First-principles data

| crystal | symmetry | system | measured | theory | result |
|---|---|---|---|---|---|
| GaSb | - | at 1 GPa | GaSb (F-43m) at ambient pressure: density 5.6137 g/cm³ (single crystal, 298 K); GaSb (sphalerite, F-43m) at ambient pressure: a = 6.095 Å (298 K) | PBEsol | a-axis lattice constant 6.074 Å; ρ_calc 5.676 g/cm3; mean nearest-neighbor separation 2.630 Å; minimum first-shell coordination distance d_min of Sb 2.630 Å; longest center-to-vertex distance in the Sb coordination polyhedron 2.630 Å; ΔV/V0 -1.867 % |
| bcc Rb | - | - | resistivity 13.1 μΩ cm (bcc, 298 K) | r2SCAN | ρ(300 K) 5.0 micro-ohm cm |
| diamond (C) | - | at 6 GPa | C (diamond, Fd-3m) at ambient pressure: smallest direct gap 7.4 eV (298 K) | PBE | calculated smallest direct gap 5.620 eV |
| cubic Mg2Si | - | -2.4% biaxial strain in the (001) plane, other dimensions held | - | LDA | strain energy 11.81 meV per atom; average in-plane stress (tensile positive) -4.026 GPa |
| cubic Tl2SiF6 | Fm-3m, cubic | - | - | PBEsol | harmonic mean of the directional hole effective masses 1.109 m₀ |
| trigonal ScYGaN3 | P3m1, trigonal | on the lattice of ScInGaN3 | - | LDA | calculated electronic band gap 0.57 eV |
| Sc3YN | Pm-3m | - | - | PBEsol | cell volume per atom 19.2 Å^3/atom |
| Janus SnSSe | - | - | - | PBE+D3(BJ) | a-axis lattice constant 3.753 Å; lattice parameter c 5.891 Å; ρ_calc 5.308 g/cm3; mean nearest-neighbor separation 2.643 Å; minimum first-shell coordination distance d_min of S 2.615 Å; longest center-to-vertex distance in the S coordination polyhedron 2.615 Å |
| dhcp La | P63/mmc | - | volume 37.42 Å³/atom (diffraction) | PBEsol | cell volume per atom 33.9 Å^3/atom |
| tetragonal TiAgGa2 | P4/mmm, tetragonal | - | - | PBEsol | cell volume per atom 15.6 Å^3/atom |
| tetragonal MoSiAs | P4/nmm, tetragonal | - | - | PBEsol | cell volume per atom 15.1 Å^3/atom |
| AlB2-type ScB2 | P6/mmm, hexagonal | -0.8% biaxial strain in the (10-10) plane | - | CHGNet 0.3.0 (machine-learned potential) | strain energy 0.963 meV per atom; average in-plane stress (tensile positive) -1.839 GPa |